hexagonal TaAl₂ in P6/mmm
functional: WC
density of electronic states g(E) within roughly 0.2 eV on either side of the Fermi level: 0.633 states/eV per atom
average Fermi velocity: 4.094 10⁵ m/s

tetragonal ZrS (zirconium monosulfide) in P4/nmm, +2.25% [100]/[001] shear strain
functional: LDA
density of electronic states g(E) within roughly 0.2 eV on either side of the Fermi level: 0.658 states/eV per atom

NiAs-type lanthanum monoiodide
functional: LDA
density of electronic states g(E) within roughly 0.2 eV on either side of the Fermi level: 0.405 states/eV per atom
average Fermi velocity: 4.090 10⁵ m/s

AlB2-type magnesium diboride
functional: PBEsol
density of electronic states g(E) within roughly 0.2 eV on either side of the Fermi level: 0.232 states/eV per atom
average Fermi velocity: 8.490 10⁵ m/s
directionally averaged bare plasma frequency: 7.116 eV
intraband plasma energy for polarisation parallel to the basal plane: 7.241 eV
Drude plasma energy ħω_p along the c axis: 6.859 eV
ρ0λ averaged over transport directions: 8.969 10⁻¹⁶ Ω m²
lab value: plasma energy 6.3 eV (roughly, along c, from the spectral weight below 1.7 eV, at room temperature, by ellipsometry and reflectivity, on a single crystal), plasma energy 6.3 eV (in the basal plane, 295 K, ellipsometry and reflectivity)

cubic Pb (lead) in Fm-3m, under an applied pressure of 2 GPa
functional: LDA
density of electronic states g(E) within roughly 0.2 eV on either side of the Fermi level: 0.479 states/eV per atom
average Fermi velocity: 14.58 10⁵ m/s

rhombohedral NaTiS₂ (sodium titanium disulfide) in R-3m
functional: LDA
density of electronic states g(E) within roughly 0.2 eV on either side of the Fermi level: 0.601 states/eV per atom
average Fermi velocity: 3.192 10⁵ m/s

Lu in P63/mmc, at 0.5 GPa
functional: PBE
density of electronic states g(E) within roughly 0.2 eV on either side of the Fermi level: 1.695 states/eV per atom
average Fermi velocity: 3.060 10⁵ m/s

tetragonal YAg₂B₂C in I4/mmm, same cell size and shape as YNi₂B₂C
functional: PBEsol
density of electronic states g(E) within roughly 0.2 eV on either side of the Fermi level: 0.238 states/eV per atom
directionally averaged bare plasma frequency: 5.819 eV
intraband plasma energy for polarisation parallel to the basal plane: 6.018 eV
Drude plasma energy ħω_p along the c axis: 5.397 eV
ρ0λ averaged over transport directions: 11.61 10⁻¹⁶ Ω m²
in-plane ρ0 × λ (⊥ c): 10.46 10⁻¹⁶ Ω m²

δ-AuSn in P6₃/mmc, under an applied pressure of 6 GPa
functional: r²SCAN
density of electronic states g(E) within roughly 0.2 eV on either side of the Fermi level: 0.302 states/eV per atom
average Fermi velocity: 12.09 10⁵ m/s

B2 MgSc in Pm-3m
functional: optB88-vdW
density of electronic states g(E) within roughly 0.2 eV on either side of the Fermi level: 1.229 states/eV per atom

NaCl-type tin arsenide, uniaxially strained by +2% along [001]
functional: PBE
density of electronic states g(E) within roughly 0.2 eV on either side of the Fermi level: 0.338 states/eV per atom
average Fermi velocity: 14.09 10⁵ m/s
ΔE vs. the undeformed cell: 3.888 meV atom⁻¹
stress along the uniaxial loading direction (positive for tension): 2.444 GPa

trigonal ZrTi₂C₃ in P-3m1
functional: PBE
density of electronic states g(E) within roughly 0.2 eV on either side of the Fermi level: 0.150 states/eV per atom

L10 AuCu
functional: PBE
density of electronic states g(E) within roughly 0.2 eV on either side of the Fermi level: 0.313 states/eV per atom
average Fermi velocity: 10.98 10⁵ m/s

AuCu3-type ScIn3 in Pm-3m
functional: r2SCAN+rVV10
density of electronic states g(E) within roughly 0.2 eV on either side of the Fermi level: 0.459 states/eV per atom

Heusler LiPd₂Ge in Fm-3m, uniaxially strained by -1% along [001]
functional: LDA
density of electronic states g(E) within roughly 0.2 eV on either side of the Fermi level: 0.450 states/eV per atom
average Fermi velocity: 7.044 10⁵ m/s

rock-salt scandium nitride, under an applied pressure of 3 GPa
functional: PBE
density of electronic states g(E) within roughly 0.2 eV on either side of the Fermi level: 0.024 states/eV per atom

trigonal CaAl₂Ge₂ in P-3m1
functional: PBE
density of electronic states g(E) within roughly 0.2 eV on either side of the Fermi level: 0.116 states/eV per atom

A15 V₃Ir
functional: LDA
density of electronic states g(E) within roughly 0.2 eV on either side of the Fermi level: 0.702 states/eV per atom

hexagonal LiPt₅ in P6/mmm
functional: r²SCAN
density of electronic states g(E) within roughly 0.2 eV on either side of the Fermi level: 0.627 states/eV per atom
isotropic shear modulus μ (Hill approximation): 72.68 GPa
isotropic Young's modulus in the Voigt–Reuss–Hill (VRH) scheme: 192.0 GPa
c11: 245.5 GPa
c12: 118.2 GPa
c13: 129.4 GPa

cubic GaIn₂ in Fm-3m
functional: WC
density of electronic states g(E) within roughly 0.2 eV on either side of the Fermi level: 0.522 states/eV per atom

Pt2Cu in P-3m1, on the lattice of Al2Cu
functional: PBE
density of electronic states g(E) within roughly 0.2 eV on either side of the Fermi level: 1.231 states/eV per atom
average Fermi velocity: 3.770 10⁵ m/s

Ta in Im-3m
functional: PBEsol
density of electronic states g(E) within roughly 0.2 eV on either side of the Fermi level: 1.304 states/eV per atom
average Fermi velocity: 6.151 10⁵ m/s
directionally averaged bare plasma frequency: 9.098 eV
ρ0λ averaged over transport directions: 4.129 10⁻¹⁶ Ω m²
lab value: plasma energy 7.2 eV (295 K, Drude fit)

Os in P63/mmc, +1.5% shear strain between [0001] and [1-100]
functional: PBEsol
density of electronic states g(E) within roughly 0.2 eV on either side of the Fermi level: 0.589 states/eV per atom
average Fermi velocity: 7.997 10⁵ m/s
directionally averaged bare plasma frequency: 8.586 eV
ρ0λ averaged over transport directions: 5.478 10⁻¹⁶ Ω m²
ΔE vs. the undeformed cell: 2.659 meV atom⁻¹
shearing stress (τ): 4.091 GPa

CrB-type BaPb in Cmcm
functional: PBE
density of electronic states g(E) within roughly 0.2 eV on either side of the Fermi level: 0.436 states/eV per atom

trigonal CaZn₂Sb₂ in P-3m1, +1% biaxial strain parallel to (0001)
functional: r²SCAN
remark: doubtful
density of electronic states g(E) within roughly 0.2 eV on either side of the Fermi level: 0.018 states/eV per atom

B2 LaIn
functional: PBEsol
density of electronic states g(E) within roughly 0.2 eV on either side of the Fermi level: 0.585 states/eV per atom
average Fermi velocity: 3.321 10⁵ m/s
isotropic shear modulus μ (Hill approximation): 22.08 GPa
isotropic Young's modulus in the Voigt–Reuss–Hill (VRH) scheme: 58.36 GPa
c11: 65.75 GPa
c12: 48.79 GPa

hexagonal HfTaNb₂N₄ in P-6m2
functional: r²SCAN
density of electronic states g(E) within roughly 0.2 eV on either side of the Fermi level: 0.189 states/eV per atom
isotropic shear modulus μ (Hill approximation): 200.6 GPa
isotropic Young's modulus in the Voigt–Reuss–Hill (VRH) scheme: 498.5 GPa
c11: 610.1 GPa
c12: 202.8 GPa
c13: 155.1 GPa

L12 scandium trialuminide, under an applied pressure of 10 GPa
functional: LDA
density of electronic states g(E) within roughly 0.2 eV on either side of the Fermi level: 0.278 states/eV per atom
average Fermi velocity: 8.241 10⁵ m/s

rhombohedral WVN in R3m
functional: PBE
density of electronic states g(E) within roughly 0.2 eV on either side of the Fermi level: 0.648 states/eV per atom
average Fermi velocity: 3.217 10⁵ m/s

bcc molybdenum, under an applied pressure of 5 GPa
functional: PBEsol
density of electronic states g(E) within roughly 0.2 eV on either side of the Fermi level: 0.616 states/eV per atom
average Fermi velocity: 8.117 10⁵ m/s
directionally averaged bare plasma frequency: 9.032 eV
ρ0λ averaged over transport directions: 5.713 10⁻¹⁶ Ω m²
lab value: Mo (Im-3m): product of resistivity and mean free path 7.7 10⁻¹⁶ Ω m² (film, 295 K, by Fuchs' model, Fuchs-Sondheimer fit of resistivity against thickness); Mo (Im-3m) at ambient pressure: plasma energy 7.46 eV (Drude fit by eye to infrared optical constants)

tetragonal TiGe₃ in I4/mmm, same cell size and shape as TiGa₃
functional: PBEsol
density of electronic states g(E) within roughly 0.2 eV on either side of the Fermi level: 0.562 states/eV per atom
average Fermi velocity: 4.614 10⁵ m/s
directionally averaged bare plasma frequency: 5.806 eV
intraband plasma energy for polarisation parallel to the basal plane: 6.131 eV
Drude plasma energy ħω_p along the c axis: 5.093 eV
ρ0λ averaged over transport directions: 9.256 10⁻¹⁶ Ω m²

rhombohedral Nb₂Mo₃ in R-3m
functional: optB88-vdW
density of electronic states g(E) within roughly 0.2 eV on either side of the Fermi level: 0.600 states/eV per atom